DFT results

LiLa6Al3Se14 in P3
functional: HSE06
calculated band gap: 2.80 eV

BiTeO4 in Cc, F_O center
functional: the study of a defect in HSE06 (with r2SCAN's lattice and size correction)
defect's acceptor level by HSE06, above the valence-band top: 2.32 eV
defect's deepest level by HSE06, from the nearer band edge: 1.56 eV
dopant donor level below the conduction-band bottom, by HSE06: 1.56 eV

NbW2SeS4Cl in R3m
functional: r2SCAN+rVV10
shear modulus: 38 GPa
Young's modulus: 93 GPa

HfFeAl in Cmcm
functional: r2SCAN
formation energy: -0.39 eV per atom

Lu2Hf3ZrC3N3 in Pmma, (001)-oriented surface, slab: large
functional: r2SCAN
adsorption energy of CO by r2SCAN: -1.02 eV

Sr2Pd2Zn in Immm, (013)-oriented surface
functional: r2SCAN
work function: 2.94 eV

Sc12Co6Pb in Im-3, elements: metals
functional: r2SCAN
remark: another defect is cheaper
energy of the cheapest swap of two unlike atoms: 2.63 eV

Sc3Al5O12 in Ia-3d
functional: r2SCAN
density: 3.86 g/cm³
energy above competing phases: 27 meV/atom
cohesive energy: 6.69 eV/atom

RhZn2Ga in Cmme, (001) surface
functional: r2SCAN+rVV10
work function: 4.46 eV

InPaO4 in P2/c, neutral V_O center
functional: r2SCANh
change of the net moment by a vacancy: 0.00 μB

LaVO4 in I41/a
functional: r2SCAN+U
volume: 13.5 Å³ per atom
observed: LaVO4 (P21/c): volume 13.91 Å³/atom (diffraction)

Ni5BeGa2B2 in P4/mbm
functional: r2SCAN
shear modulus: 62 GPa
Young's modulus: 168 GPa

Cs2Mg19Te20 in P-4m2
functional: r2SCAN+rVV10
calculated band gap: 1.96 eV

LiAgF6 in R-3, (01-12) surface
functional: r2SCAN+rVV10
semilocal ionisation energy: 10.41 eV
semilocal electron affinity: 8.64 eV

luzonite-type In0.25Ga0.75N
functional: a calculation of effective masses (r2SCAN on HSE06's structure, without spin-orbit coupling)
density-of-states mass of the electrons: 0.13 mₑ
density-of-states mass of the holes: 3.77 mₑ
mean hole mass: 1.12 mₑ
electrons' least distance to the next band, among the states near their edge: 2.27 eV
electron mass in the lightest direction: 0.14 mₑ
electron mass in the heaviest direction: 0.14 mₑ

Li2BiSbS4 in Pmn2_1, (001)-oriented surface
functional: r2SCAN+D4
surface energy: 0.32 J/m²